{"formula": "scandium nickel gallium silicide (Sc₂Ni₂GaSi)", "sg": "C2/m", "xc": "DFT (PBEsol)", "V/N [Å^3/atom]": 14}
{"formula": "CdHg₃SSe₃", "sg": "Amm2", "xc": "Stillinger-Weber (force field)", "V/N [Å^3/atom]": 27}
{"formula": "Cd₃S₄Se₂Zn₃", "sg": "C2", "xc": "r2SCAN meta-GGA", "V/N [Å^3/atom]": 23}
{"formula": "cadmium mercury selenide (CdHgSe₂)", "sg": "Cm", "xc": "HSE06 hybrid DFT", "V/N [Å^3/atom]": 29}
{"formula": "L12 NbRh₃", "observed": "volume 14.34 Å³/atom (diffraction)", "xc": "r2SCAN meta-GGA", "V/N [Å^3/atom]": 14}
{"formula": "Al₄CdSSb₄", "sg": "R3m", "xc": "r2SCAN meta-GGA", "V/N [Å^3/atom]": 29}
{"formula": "ScZrIn", "sg": "P63/mmc", "xc": "PET-OMat-S (machine-learned potential)", "V/N [Å^3/atom]": 23}
{"formula": "BCu₂Se₃", "sg": "Cmc2₁", "xc": "PET-OMAD-S (machine-learned potential)", "V/N [Å^3/atom]": 18}